In the lab, BeSe (F-43m) shows a highest zone-centre phonon of 501 cm⁻¹ (film, Raman scattering). When zincblende beryllium selenide (-2.4% biaxial strain in the (111) plane) is calculated with DFT (PBEsol) (remark: without LO-TO splitting), the highest optical phonon frequency at Γ is 546 cm^-1.
When Sc3Pb (P6_3/mmc, no. 194) is calculated with DFT (PBEsol), the density of states within about 0.2 eV of the Fermi energy is 1.942 states/eV per atom, the Voigt–Reuss–Hill shear modulus is 33.33 GPa, the E_Hill is 85.94 GPa, the C11 is 101.7 GPa, the C12 is 51.08 GPa and the C13 is 47.30 GPa.
When Hg2Zn4S5Se (R3m, no. 160) is calculated with HSE06 hybrid DFT, the mean atomic volume is 22.4 Å³ per atom.
We ran DFT (PBEsol) on BaZnSiGe2 (I4mm) and found that its density of states within about 0.2 eV of the Fermi energy is 0.287 states/eV per atom, its direction-averaged Drude plasma frequency is 6.025 eV, its in-plane Drude plasma frequency is 7.203 eV, its (ρλ)_avg over directions is 14.34 10⁻¹⁶ Ω m² and its basal-plane ρλ is 10.34 10⁻¹⁶ Ω m².
When Pd3Au (I4/mmm, no. 139) is calculated with OFR2, the total energy with respect to the Pm-3m structure is 1.00 meV per atom.
We ran SevenNet-l3i5+D3(BJ) (machine-learned potential) on Zn2HfTiO6 (R3) and found that its mean atomic volume is 11.0 Å³ per atom.
When Ca2Cu3Si (R-3m, no. 166) is calculated with HISS, the computed Eg is 0.00 eV.
When D022 niobium trialuminide (-1.6% biaxial strain in the (110) plane) is calculated with optB88-vdW, the min. optical phonon freq. at Γ (imag. as negative) is 164.4 cm^-1.